According to LDA, fcc Zn has a volume of 13 Å³ per atom. In experiments on Zn (P63/mmc), the volume is 15.21 Å³/atom (diffraction).